We ran HSE06 on tetragonal ReAlGe (P4/nmm) (at the lattice parameters of ReAlSi) and found that its computed minimum direct band gap is 1.506 eV.
When tetragonal Mg₂YAu₂ (I4/mmm) is calculated with PBEsol, the lowest zone-centre optic mode frequency (negative when imaginary) is 66.45 cm⁻¹.
We ran mBEEF on cubic Be₄Se₃O (P4̄3m) and found that its mean atomic volume is 14.0 Å^3/atom.
We ran r2SCAN on cubic Co₃Ge (Pm3̄m) and found that its crystallographic density D_x is 8.940 g/cm^3, its mean nearest-neighbour distance is 2.540 Å, its cell length a is 3.592 Å and its average Co-site bond length (12 nearest neighbors) is 2.540 Å.
We ran r2SCAN on rhombohedral GeSiC₂ (R3m) (5 GPa) and found that its lowest zone-centre optic mode frequency (negative when imaginary) is 169.6 cm⁻¹, its mean phonon thermal conductivity κ_ph at a temperature of 300 K is 213.4 W/mK, its lattice contribution to the c-axis thermal conductivity at 300 K is 153.3 W/mK and its orientation-averaged phonon thermal conductivity at 300 K for isotopically pure material is 284.7 W/mK.
We ran r2SCAN on tetragonal Rb₂MoCl₄Br₂ (I4/mmm) and found that its mean atomic volume is 30.2 Å^3/atom.
We ran r2SCAN on tetragonal Pd₅InAs (P4/mmm) and found that its formation energy is -0.54 eV atom⁻¹.
When monoclinic AgAu₃Al (Cm) is calculated with EAM (force field) (remark: doubtful: it relaxed to a cell whose proportions differ from the given one's by over 8%), the bulk modulus B_0 is 134 GPa.
When orthorhombic K₃F₂Br (Immm) (ε_[100] = +1.5%, uniaxial) is calculated with r2SCAN, the static dielectric constant ε_0 is 5.3.
We ran PET-OMat-S (machine-learned potential) on cubic HfRu₂In (Fm3̄m) and found that its formation energy is -0.40 eV atom⁻¹.
We ran TPSS on rhombohedral IrPt (R3̄m) and found that its D(E) averaged from about 0.2 eV below to about 0.2 eV above E_F is 1.339 states/eV per atom and its avg. Fermi velocity v_F is 4.822 10⁵ m/s.
We ran PBEsol on trigonal Zn₄SSe₃ (P3m1) (-1% (0001) biaxial strain) and found that its static dielectric constant ε_0 is 9.6.
When monoclinic Hg₃S₂Se (C2/c) is calculated with r2SCAN, the lowest zone-centre optic mode frequency (negative when imaginary) is 25.32 cm⁻¹.
When NaGaAs (C2/m) (-2% biaxial strain in the (001) plane) is calculated with BEEF-vdW, the mean atomic volume is 23.8 Å^3/atom.
Experimentally, HgO (Imm2) has a volume of 16.13 Å³/atom (diffraction). We ran r2SCAN+D3(BJ) on HgO (P3221) and found that its mean atomic volume is 16.3 Å^3/atom.
When monoclinic Sr₂ZrTiO₆ (Pm) is calculated with r2SCAN, the lowest zone-centre optic mode frequency (negative when imaginary) is 53.20 cm⁻¹.
We ran r2SCAN on tetragonal Cu₂SiO₄ (I4̄2d) and found that its lowest zone-centre optic mode frequency (negative when imaginary) is 32.68 cm⁻¹.
When tetragonal BaPt₂As (I4̄2d) is calculated with HSE06, the mean atomic volume is 27.7 Å^3/atom.
We ran TM on NiAl4Sn (P4/mmm) and found that its D(E) averaged from about 0.2 eV below to about 0.2 eV above E_F is 0.327 states/eV per atom.
When trigonal In₆NP₄As (P3m1) (2 GPa) is calculated with r2SCAN50, the computed band gap is 2.00 eV.
We ran r2SCAN on triclinic SrCuAgGeS₃Se (P1) (4 GPa) and found that its mean atomic volume is 20.5 Å^3/atom.
We ran HSE06 on rhombohedral Nb₂W₅ (R3̄m) (+1% (0001) biaxial strain) and found that its D(E) averaged from about 0.2 eV below to about 0.2 eV above E_F is 0.350 states/eV per atom and its total energy per atom referenced to zero strain is 3.666 meV atom⁻¹.
When K2SnCd2Te4 (C2/m) is calculated with LDA, the mean atomic volume is 32.2 Å^3/atom.
When tetragonal LaCoSi (I4₁md) (at the lattice parameters of LaPdSi) is calculated with MACE-MPA-0 (machine-learned potential) (remark: without LO-TO splitting), the highest phonon wavenumber at q = 0 (without LO–TO splitting) is 216 cm⁻¹.